DFT results

## wurtzite BP, -2% biaxial strain in the (0001) plane
PBE results
volume per atom: 11.3 Å³ per atom
experiment: unstrained BP (F-43m): volume = 11.77 Å³/atom (diffraction)

## tetragonal TiSiO4 (I41md), +0.75% biaxial strain in the (100) plane
PBE results
volume per atom: 9.5 Å³ per atom

## rhombohedral GaAl4P4As (R3m), at 4 GPa
LDA results
volume per atom: 19.5 Å³ per atom

## tetragonal MnFeAl2 (P4/mmm)
PBEsol results
volume per atom: 12.1 Å³ per atom

## orthorhombic ScVSi2 (Pmn21)
LDA results
volume per atom: 14.7 Å³ per atom

## trigonal InGaSb2 (P3m1), at 3 GPa
PBEsol results
volume per atom: 29.8 Å³ per atom

## monoclinic Na2MgGeO4 (C2/m), -3% biaxial strain in the (001) plane
PET-OMAD-S (machine-learned potential) results
volume per atom: 9.8 Å³ per atom

## monoclinic Li4AgF5 (C2/m), -1.5% biaxial strain in the (001) plane
PBEsol results
volume per atom: 9.6 Å³ per atom

## LaY4N5 (R-3m)
r2SCAN results
volume per atom: 15.4 Å³ per atom

## IrCu2Al3 (Fmm2)
vdW-DF-C09 results
volume per atom: 13.8 Å³ per atom

## Cu2NiTi3S8 (R-3m), +1.6% biaxial strain in the (0001) plane
CHGNet 0.3.0 (machine-learned potential) results
volume per atom: 17.7 Å³ per atom

## orthorhombic GeSi4C (Imm2), +1% uniaxial strain along [001]
GFN1-xTB (tight binding) results
volume per atom: 18.6 Å³ per atom

## cubic Ni2InSn (Fm-3m)
PBEsol results
volume per atom: 15.4 Å³ per atom

## orthorhombic Sc2InAlN4 (Pmmm), +1.5% biaxial strain in the (001) plane
PET-OMat-S (machine-learned potential) results
volume per atom: 11.5 Å³ per atom

## orthorhombic Ba3ZrTi2O9 (Cmmm)
MACE-MPA-0+D3(BJ) (machine-learned potential) results
volume per atom: 13.6 Å³ per atom

## hexagonal Zn2Sc2O5 (P63/mmc), -1.5% biaxial strain in the (11-20) plane
MACE-MPA-0 (machine-learned potential) results
volume per atom: 12.4 Å³ per atom

## BiRuO3 (R3c), +2% biaxial strain in the (0001) plane
MACE-MPA-0 (machine-learned potential) results
volume per atom: 12.9 Å³ per atom

## cubic PbSe (Pm-3m)
GFN1-xTB (tight binding) results
volume per atom: 22.7 Å³ per atom
experiment: PbSe (Fm-3m): volume = 28.71 Å³/atom (diffraction)

## chalcopyrite CuInSe2 (I-42d)
PET-OMat-S+D3(BJ) (machine-learned potential) results
volume per atom: 24.3 Å³ per atom
experiment: volume = 24.24 Å³/atom (diffraction)

## L12 PtFe3 (Pm-3m)
LDA results
volume per atom: 11.9 Å³ per atom
experiment: volume = 12.97 Å³/atom (diffraction)

## hexagonal GeMn3CoO7 (P63)
PBE+U results
volume per atom: 11.5 Å³ per atom

## hexagonal CdS (P63mc)
Stillinger-Weber (force field) results
volume per atom: 24.8 Å³ per atom
experiment: CdS (F-43m): volume = 24.81 Å³/atom (diffraction)

## triclinic Hf3WO8 (P1)
CHGNet 0.3.0 (machine-learned potential) results
volume per atom: 11.9 Å³ per atom

## δ1-MoN
PBEsol results
volume per atom: 9.9 Å³ per atom
experiment: MoN (P63mc): volume = 10.01 Å³/atom (diffraction)